Computed values

Au2ZnSiSe4 (I-4) was studied in HSE06, where its theoretical band gap equals 0.84 eV.
Within HISS, AlGa4As3N2 (C2) (at 12 GPa) is found to have a theoretical band gap of 1.89 eV.
Within r2SCAN, Mg3GeC2N6 (C2/m) is found to have a theoretical band gap of 2.72 eV.
ScLaNa2SeS3 (Pm) (on the lattice of Na2YScSeS3) was studied in HSE06, where its theoretical band gap equals 2.56 eV.
In2AsSb (P3m1) was studied in PBEsol, where its theoretical band gap equals 0.00 eV. As measured, InAs0.50Sb0.50 (alloy, zinc blende, F-43m) has a band gap of 0.11 eV (film, 5 K, magneto-infrared transmission).
Within r2SCANh, GaLiGeSeS3 (P1) is found to have a theoretical band gap of 3.58 eV.
Within HSE06, SnSiO4 (I-4) (-1.2% uniaxial strain along [100]) is found to have a theoretical band gap of 5.24 eV.
NaPdO6Br (P312) was studied in evGW0@PBEsol, where its theoretical band gap equals 3.28 eV.
Sr2Ag2CoO2S2 (I4/mmm) was studied in HSE06, where its theoretical band gap equals 0.00 eV.
Within HSE06+D3(BJ), TaTiSe (P4/nmm) is found to have a theoretical band gap of 0.00 eV.
Ga5P3Se3 (Pmm2) was studied in HSE06, where its theoretical band gap equals 1.62 eV.
Within HISS, Al4GaInPd4 (C2/m) (-3% uniaxial strain along [001]) is found to have a theoretical band gap of 0.00 eV.